Simulation summary

Within WC, Ag3AsO4 (space group P-43n) (remark: doubtful: it includes the strain energy of another functional's geometry) is found to have an enthalpy of formation of -0.5 eV per atom. Experimentally, it has a formation enthalpy of -634 kJ/mol (at 298 K).
KLuTe4 (space group P4/nbm) was studied in PET-OMat-S (machine-learned potential), where its enthalpy of formation equals -0.9 eV per atom.
Within r²SCAN+D3(BJ), MgLa2Te4 (space group R-3m) is found to have an enthalpy of formation of -1.5 eV per atom.
Within DFT-r2SCAN, Pb3SeTe2 (space group C2/c) is found to have an enthalpy of formation of -0.6 eV per atom.
Sc8AsP5Se2 (space group Immm) was studied in SevenNet-l3i5 (machine-learned potential), where its enthalpy of formation equals -1.6 eV per atom.
Ni7Cu2 (space group P-31m) was studied in DFT-r2SCAN, where its enthalpy of formation equals 0.0 eV per atom.
Within WC, Pt5Au (space group Cmmm) is found to have an enthalpy of formation of 0.1 eV per atom.
Within optB88-vdW, AgAuS (space group P1) (P1 ordering, 62% unlike pairs) (remark: doubtful: it includes the strain energy of another functional's geometry) is found to have an enthalpy of formation of 0.0 eV per atom.
SrBaHfVO6 (space group F-43m) was studied in DFT-PBEsol, where its enthalpy of formation equals -3.2 eV per atom.
MgNbFe2 (space group Fm-3m) was studied in RPA@PBEsol (remark: doubtful: it includes the strain energy of another functional's geometry), where its enthalpy of formation equals 0.2 eV per atom.
Within DFT-r2SCAN, AuCuBr6 (space group R-3) is found to have an enthalpy of formation of -0.3 eV per atom.
GaAsS4 (space group I-4) was studied in DFT (LDA), where its enthalpy of formation equals -0.3 eV per atom.
LaV2B2 (space group I4/mmm) was studied in DFT-r2SCAN, where its enthalpy of formation equals -0.2 eV per atom.
Within PBEsol+D3(BJ), SrAgSb (space group P-6m2) is found to have an enthalpy of formation of -0.8 eV per atom.
Within rMS-RPBEl, Ir2RhSe8 (space group P-1) (remark: doubtful: it includes the strain energy of another functional's geometry) is found to have an enthalpy of formation of -0.2 eV per atom.
Within r²SCAN+rVV10, Pb2TeSe6 (space group C2/m) is found to have an enthalpy of formation of -0.2 eV per atom.